DFT results

rev-vdW-DF2 predicts that GaN in P-6m2, hexagonal (remark: doubtful) has a lattice parameter c of 6.083 Å. DFT-PBE gives NiAs-type PtSn in P63/mmc (-2% uniaxial strain along [11-20]) a lattice parameter c of 5.516 Å, a calculated density of 12.51 g/cc, a mean distance to the closest neighbouring atom of 2.767 Å, a smallest first-neighbour distance of tin of 2.777 Å, a maximum first-shell Sn–neighbour separation r<sub>max</sub> of 2.781 Å and an average lateral strain of 0.874 %. As measured, unstrained PtSn (NiAs type (B8), P63/mmc) has a = 4.111, c = 5.439 Å (X-ray diffraction). As measured, unstrained PtSn (niggliite, nickeline group, P63/mmc) has a density of 13.18 g/cm³. DFT-PBEsol predicts that Y<sub>2</sub>Ba<sub>3</sub>O<sub>6</sub> in I4/mmm, tetragonal (remark: doubtful) has a lattice parameter c of 21.23 Å. DFT-PBE gives SnCdF<sub>6</sub> in R-3, rhombohedral (ε<sub>biax</sub> = +4.5% in the (0001) plane) a lattice parameter c of 14.34 Å, a calculated density of 3.982 g/cc, a mean distance to the closest neighbouring atom of 2.032 Å, a smallest first-neighbour distance of cadmium of 2.257 Å, a maximum first-shell Cd–neighbour separation r<sub>max</sub> of 2.257 Å and a strain component in the direction normal to (0001) of -2.816 %. When unstrained SnCdF6 (R-3) is measured, a = 5.37, c = 14.47 Å (diffraction).